DFT results

According to PET-OMAD-S (machine-learned potential), monoclinic MgPt2Si2 [C2/m, #12] (remark: without LO-TO splitting) has a highest Γ-point phonon frequency of 409 1/cm. At the DFT-r2SCAN level, cubic PdCuAl2 [Fm-3m, #225] shows a K_0 of 156 GPa. At the DFT-HSE06 level, tetragonal Pt2RhAl [P4/mmm, #123] shows a K_0 of 251 GPa. At the PET-MAD-S 1.6 (machine-learned potential) level, rhombohedral FrPtF6 [R-3m, #166] (under biaxial strain of +1% in the (0001) plane) (remark: doubtful: it relaxed to a cell whose proportions differ from the given one's by over 8%) shows a softest optical mode frequency at q = 0 (negative if unstable) of 60.88 1/cm. According to DFT-PBEsol, MgCdZn2Te4 [P-4m2] has a C13 of 36.53 GPa, a C33 of 59.93 GPa, a C44 of 22.22 GPa, a ν_H of 0.328, a longitudinal wave velocity of the polycrystalline aggregate of 3.564 km/s and an aggregate shear-wave velocity V_S of 1.804 km/s. At the SevenNet-0 (machine-learned potential) level, cubic Co3PtN [Pm-3m, #221] (remark: without LO-TO splitting) shows a highest Γ-point phonon frequency of 370 1/cm. According to DFT-PBEsol, tetragonal TiGeSi [P4/mmm, #123] has a heat of formation of -0.40 eV atom⁻¹. At the TM level, L12 TaRh3 (-1.2% uniaxial strain parallel to [001]) shows an average volume per atom of 14.4 Å³ per atom. As measured, unstrained TaRh3 (Pm-3m) has a volume of 14.38 Å³/atom (diffraction). According to r²SCAN+D3(BJ), SnHf2S2Se4 [C2] has an average volume per atom of 25.0 Å³ per atom. At the DFT-HSE06 level, rhombohedral YScAs2 [R-3m, #166] (constrained to the YScSb2 lattice) shows a computed E_g of 0.00 eV. According to DFT (LDA), cubic ZrRuNiIn [F-43m, #216] has an average volume per atom of 15.6 Å³ per atom. At the HSE03 level, ScInSe2 [P63/mmc] (remark: without LO-TO splitting) shows a highest Γ-point phonon frequency of 299 1/cm. According to DFT-HSE06, Ca2HfZrSbP3 [Pm] (+1% biaxial strain in the (001) plane) has a computed E_g of 0.00 eV. According to DFT-r2SCAN, trigonal BaSrAl2Ga2O8 [P-3, #147] has a heat of formation of -2.89 eV atom⁻¹. According to AM05, orthorhombic CrAg5 [Cmmm, #65] has a magnetization M of 0.00 μ_B/atom. At the HISS level, tetragonal K2TeBr4I2 [I4/m, #87] (constrained to the Rb2TeBr4I2 lattice) shows a computed direct gap E_g,dir of 3.058 eV. At the PET-OMAD-S (machine-learned potential) level, tetragonal Be2ZnCdSe4 [I-4, #82] shows an average volume per atom of 20.6 Å³ per atom. According to N12, tetragonal Rh2PtIn [P4/mmm, #123] has a N(E) within ~0.2 eV of E_F of 0.822 states/eV per atom and a mean Fermi velocity ⟨v_F⟩ of 4.076 10⁵ m/s. According to r²SCAN+D3(BJ), monoclinic In2AlGaO6 [Cm, #8] (remark: doubtful) has a harmonic mean of the directional hole effective masses of 1.589 m_e. According to rVV10, Ti3S5Se [Cm] (remark: without LO-TO splitting) has a highest Γ-point phonon frequency of 347 1/cm. At the optPBE-vdW level, orthorhombic Zr2VGaN [Cmc2_1, #36] shows a heat of formation of -0.90 eV atom⁻¹. At the rVV10 level, monoclinic Sb3GaSe4Te2 [Cm, #8] shows a harmonic mean of the directional hole effective masses of 0.294 m_e. At the PET-MAD-S 1.6 (machine-learned potential) level, orthorhombic Li2GeSe3 [Imm2, #44] (remark: without LO-TO splitting) shows a highest Γ-point phonon frequency of 363 1/cm. At the DFT-r2SCAN level, LaScIn2O6 [R-3] (+1.6% uniaxial strain along [11-20]) shows a softest optical mode frequency at q = 0 (negative if unstable) of 103.6 1/cm, a mean electronic dielectric constant ε_∞ of 3.892 and an isotropically averaged refractive index n(λ → ∞) of 1.973.